Calculated properties

formula & symmetry & system & lab value & functional & result \\
\hline
HfPtPdCu & I-4m2 & +2.4% biaxial strain in the (001) plane & - & r2SCAN & unit-cell edge length a 4.082 angstrom; c lattice constant 7.518 angstrom; crystal density 14.41 g cm⁻³; ⟨d$_{NN}$⟩ 2.774 angstrom; shortest bond length from Pt to its first coordination sphere 2.774 angstrom; longest Pt bond length in the first coordination shell 2.886 angstrom \\
beryllium oxide & F$\bar{4}$3m & +1% (110) biaxial strain & unstrained BeO (P63mc): volume = 6.90 Å³/atom (diffraction) & MS-B86bl & volume per atom 7.1 Å³ per atom \\